compound  symmetry  system  functional  mean atomic volume [Å^3/atom]  experiment
NiIrSi₂  Pmn2₁  -  DFT-PBE  13.6  -
Ir₂Si  P6₃/mmc  pressurized to 5 GPa  DFT (LDA)  13.1  -
CoTi₂Si  F4̄3m  -2% equibiaxial strain in (001)  MACE-MPA-0 (machine-learned potential)  13.4  -
NbZr₂Hf₂N₅  I4/mmm  -  DFT-PBE  11.7  -
SrPbTi2O6  I-42m  -  DFT-PBEsol  11.9  -
Ag₃Pd₃Mn₂  I4mm  -0.75% uniaxial strain parallel to [001]  SevenNet-l3i5 (machine-learned potential)  16.1  -
ilmenite silver antimonate  -  -  DFT-PBEsol  13.7  AgSbO3 (Fd-3m): volume 13.44 Å³/atom (298 K, diffraction)
YScO3  P2/m  -0.5% biaxial strain in the (001) plane  PET-OMAD-S+D3(BJ) (machine-learned potential)  11.8  -